DFT results

PBE run on ZrTiInN (P-6m2, hexagonal), Cd_In (next to 6 In and 6 Ti), substitution level 1/8 finished: lattice constant a = 3.191 Å, c-axis lattice parameter = 14.60 Å, average bond length at the dopant site (12 nearest neighbors) = 3.105 Å, per-atom volume change ΔV/V_0 = -0.013 %
PBEsol run on rock-salt SnTe (Fm-3m) finished: lattice constant a = 6.291 Å, mass per unit volume = 6.570 g/cc, average nearest-neighbour interatomic distance = 3.146 Å, mean nearest-neighbour (NN) distance of tin for a coordination number of 6 = 3.146 Å; vs experimental value: a = 6.31 Å (single crystal, single-crystal X-ray diffraction), density 6.48 g/cm³
PBE run on rocksalt tantalum(IV) carbide (Fm-3m, cubic), B_C, substitution level 1/16 finished: lattice constant a = 4.486 Å, average bond length at the dopant site (6 nearest neighbors) = 2.249 Å, per-atom volume change ΔV/V_0 = 0.520 %
PBE run on WZrSi2, (010) film, about 10 Å thick (on the ordered crystal's own axes) finished: lattice constant a = 3.987 Å, unit-cell parameter b = 6.381 Å, average nearest-neighbour interatomic distance = 2.522 Å, height difference Δz between the highest and lowest atoms = 8.915 Å
PBEsol run on In2AsP (P-4m2) finished: lattice constant a = 4.232 Å, c-axis lattice parameter = 17.94 Å
PBE run on SrAuAs (Cmcm), Te substituting for As, under +3% of biaxial strain in the (10-10) plane (on the ordered crystal's own axes), 1 in 8 finished: lattice constant a = 4.660 Å, unit-cell parameter b = 7.776 Å, c-axis lattice parameter = 8.864 Å, average bond length at the dopant site (3 nearest neighbors) = 2.870 Å, per-atom volume change ΔV/V_0 = 0.908 %
PBEsol run on Sc2O3 (P-3m1), N substituting for O (6-fold site), 11.1% N finished: lattice constant a = 3.363 Å, c-axis lattice parameter = 5.534 Å, average bond length at the dopant site (6 nearest neighbors) = 2.385 Å, per-atom volume change ΔV/V_0 = 0.669 %
PBEsol run on CoNiSi2 (Pmmm), Pt substituting for Co, under -3.6% of biaxial strain in the (100) plane, 1 in 8 finished: lattice constant a = 2.673 Å, unit-cell parameter b = 3.057 Å, c-axis lattice parameter = 5.345 Å, average bond length at the dopant site (14 nearest neighbors) = 2.661 Å, per-atom volume change ΔV/V_0 = 2.943 %
PBE run on ordered In0.75Al0.25P (Pmm2, orthorhombic) finished: lattice constant a = 4.126 Å, unit-cell parameter b = 8.260 Å, c-axis lattice parameter = 5.839 Å, mass per unit volume = 4.133 g/cc, average nearest-neighbour interatomic distance = 2.480 Å, mean nearest-neighbour (NN) distance of indium for a coordination number of 4 = 2.570 Å
r2SCAN run on Al4BAs4Sb (Cm, monoclinic) finished: lattice constant a = 20.66 Å, unit-cell parameter b = 3.941 Å, c-axis lattice parameter = 5.636 Å, β angle of the conventional unit cell = 105.7 degrees
r2SCAN run on K5Cl3Br2 (C2/m) finished: lattice constant a = 15.04 Å, unit-cell parameter b = 4.539 Å, c-axis lattice parameter = 11.12 Å, mass per unit volume = 2.321 g/cc, average nearest-neighbour interatomic distance = 3.177 Å, β angle of the conventional unit cell = 119.5 degrees
r2SCAN run on C15 HfV2, W_Hf, 12.5% W-doped finished: lattice constant a = 7.248 Å, average bond length at the dopant site (16 nearest neighbors) = 2.979 Å, per-atom volume change ΔV/V_0 = -1.763 %
PBEsol run on ordered Hg0.25Cd0.5Zn0.25O (P3m1, trigonal) finished: lattice constant a = 3.467 Å, c-axis lattice parameter = 11.70 Å, mass per unit volume = 7.562 g/cc, average nearest-neighbour interatomic distance = 2.099 Å, shortest interatomic distance = 1.924 Å
rVV10 run on ordered MoSe0.75Te1.25 (Pm, monoclinic), Ta_Mo (site 3 of 4), substitution level 1/8 finished: lattice constant a = 6.305 Å, unit-cell parameter b = 3.470 Å, c-axis lattice parameter = 13.64 Å, average bond length at the dopant site (8 nearest neighbors) = 2.837 Å, per-atom volume change ΔV/V_0 = 0.333 %
r2SCAN run on ScInSi2O7 (C2, monoclinic), Cd_In, substitution level 1/4 finished: lattice constant a = 6.600 Å, unit-cell parameter b = 8.609 Å, c-axis lattice parameter = 4.710 Å, average bond length at the dopant site (6 nearest neighbors) = 2.319 Å, per-atom volume change ΔV/V_0 = 0.812 %
r2SCAN run on ordered Ge1.5Si1.5N4 (Imm2, orthorhombic), Al_Ge (6-fold site), substitution level 1/6 finished: lattice constant a = 5.651 Å, unit-cell parameter b = 5.600 Å, c-axis lattice parameter = 7.990 Å, average bond length at the dopant site (6 nearest neighbors) = 1.966 Å, per-atom volume change ΔV/V_0 = -0.477 %
r2SCAN run on rutile-type silicon(IV) oxide finished: lattice constant a = 4.185 Å, c-axis lattice parameter = 2.669 Å; vs experimental value: a = 4.177, c = 2.666 Å (diffraction)
r2SCAN run on TiSi2C3 (P63mc, hexagonal), N_C (next to 1 Si and 3 Ti), 16.7% N-doped finished: lattice constant a = 3.127 Å, c-axis lattice parameter = 15.71 Å, average bond length at the dopant site (4 nearest neighbors) = 1.944 Å, per-atom volume change ΔV/V_0 = -1.358 %
PBE run on PbSi5C6 (P3m1, trigonal), Al_Si (site 3 of 5), substitution level 1/15 finished: lattice constant a = 3.195 Å, c-axis lattice parameter = 15.99 Å, average bond length at the dopant site (4 nearest neighbors) = 2.031 Å, per-atom volume change ΔV/V_0 = 0.717 %
r2SCAN run on CsAl3 (F222, orthorhombic), Cd_Al (4-fold site), substitution level 1/18 finished: lattice constant a = 9.209 Å, unit-cell parameter b = 9.206 Å, c-axis lattice parameter = 16.03 Å, average bond length at the dopant site (4 nearest neighbors) = 2.716 Å, per-atom volume change ΔV/V_0 = 1.041 %
PBE+D3(BJ) run on ordered Hf0.2Ti0.8Se2 (P-3m1, trigonal), Sb_Se (site 4 of 5), 3.33% Sb-doped finished: lattice constant a = 3.531 Å, c-axis lattice parameter = 29.47 Å, average bond length at the dopant site (3 nearest neighbors) = 2.788 Å, per-atom volume change ΔV/V_0 = 0.118 %
PBEsol run on In2Ga3AlAs6 (Pm) finished: lattice constant a = 7.128 Å, unit-cell parameter b = 4.115 Å, c-axis lattice parameter = 10.06 Å
r2SCAN run on PbSn4Se5 (I4/mmm), Cl substituting for Se (next to 4 Pb and 2 Sn), 10% Cl finished: lattice constant a = 4.299 Å, c-axis lattice parameter = 30.32 Å, average bond length at the dopant site (6 nearest neighbors) = 3.111 Å, per-atom volume change ΔV/V_0 = 1.203 %
PBEsol run on Ru7Rh3 (P-6m2, hexagonal), Pt_Rh (next to 12 Rh), 11.1% Pt-doped finished: lattice constant a = 2.693 Å, c-axis lattice parameter = 21.42 Å, average bond length at the dopant site (12 nearest neighbors) = 2.708 Å, per-atom volume change ΔV/V_0 = 0.340 %
PBE run on PbSi3Ge4 (Pm, monoclinic), Bi_Si (next to 2 Ge, 1 Pb and 1 Si), 8.33% Bi-doped finished: lattice constant a = 7.234 Å, unit-cell parameter b = 4.147 Å, c-axis lattice parameter = 7.174 Å, average bond length at the dopant site (4 nearest neighbors) = 2.805 Å, per-atom volume change ΔV/V_0 = 3.288 %
PBE run on CuAu-ordered Ga0.5Al0.5N finished: lattice constant a = 3.168 Å, c-axis lattice parameter = 4.462 Å
PBEsol run on VSiC2 (R3m, rhombohedral) finished: lattice constant a = 3.089 Å, c-axis lattice parameter = 15.78 Å, mass per unit volume = 3.937 g/cc, average nearest-neighbour interatomic distance = 1.904 Å, shortest interatomic distance = 1.874 Å
r2SCAN run on Ru3IrO8 (P2/m, monoclinic) finished: lattice constant a = 4.486 Å, unit-cell parameter b = 3.133 Å, c-axis lattice parameter = 8.975 Å, mass per unit volume = 8.207 g/cc, average nearest-neighbour interatomic distance = 1.940 Å, β angle of the conventional unit cell = 90.03 degrees
PBE run on B1 lead monoselenide finished: lattice constant a = 6.218 Å; vs experimental value: a = 6.15 Å (300 K)
PBE run on tetragonal rutile tin(IV) oxide, In_Sn, substitution level 1/8 finished: lattice constant a = 4.851 Å, c-axis lattice parameter = 3.250 Å, average bond length at the dopant site (6 nearest neighbors) = 2.165 Å, per-atom volume change ΔV/V_0 = 1.674 %
PBE+D3(BJ) run on 3R-gallium monoselenide finished: lattice constant a = 3.780 Å, c-axis lattice parameter = 23.82 Å; vs experimental value: a = 3.74, c = 23.86 Å (hexagonal, c = 23.86 polytype)
PBE+D3(BJ) run on MoSSe (P-6m2, hexagonal) finished: lattice constant a = 3.211 Å, c-axis lattice parameter = 24.82 Å